DFT results

At the r²SCAN+rVV10 level, the reaction Si-O + NH3 → Si-NH2 + H-O of one molecule with one Si-O bond in a-SiOₓ (x = 1.75, Si40O70 model) (mean from a sample of 3 typical bonds) (remark: barely checked against measurements; the glass is a bond-switching model; probably about 0.2 eV too low, to judge by coupled cluster on molecules; at some sites the attacked bond doesn't fully break; at some sites it includes the molecule's move from another atom, where it may react more easily) shows an activation barrier (from the molecule's lowest state beside the bond) of 2.26 eV.
According to r²SCAN+rVV10, the reaction O-H* + ZrCl4 → O-ZrCl3* + HCl (first ligand exchange) on hydroxylated α-Al2O3(0001), with 15.3 bridging OH per nm² (1.37 nm² cell) has a zero-point correction to the activation barrier (from the adsorbed state) of -0.15 eV, a zero-point correction to the transition-state energy (relative to the separated reactants) of -0.12 eV and a zero-point correction to the adsorption energy before reaction of 0.03 eV.
At the r²SCAN level, tetragonal strontium copper silicide SrCu2Si2 (I4/mmm) shows a lattice constant a of 4.175 Å and a lattice constant c of 9.892 Å. Experiment gives it a = 4.2 Å.
According to r²SCAN, an O atom (bonded to 1 In and 3 Zn; 3.40 Å from the defect) at an O vacancy (charge +2; the missing O was bonded to 2 In, 1 Ga and 1 Zn; nearest metals In at 2.0 Å, Zn at 2.2 Å, Ga at 2.3 Å, In at 2.7 Å and Zn at 3.3 Å) in amorphous In-Ga-Zn oxide (In:Ga:Zn = 1:3:6) (remark: not checked against measurements; a learned potential made the glass; includes a lasting rearrangement of the glass; without the cell's charged background, about 0.2 eV higher per unit of positive charge; with the core hole its sign may differ) has an initial-state O 1s binding-energy shift (relative to its element's mean in the defect-free film) of 0.19 eV and an initial-state O 1s binding-energy shift (relative to the same atom without the defect) of 0.38 eV.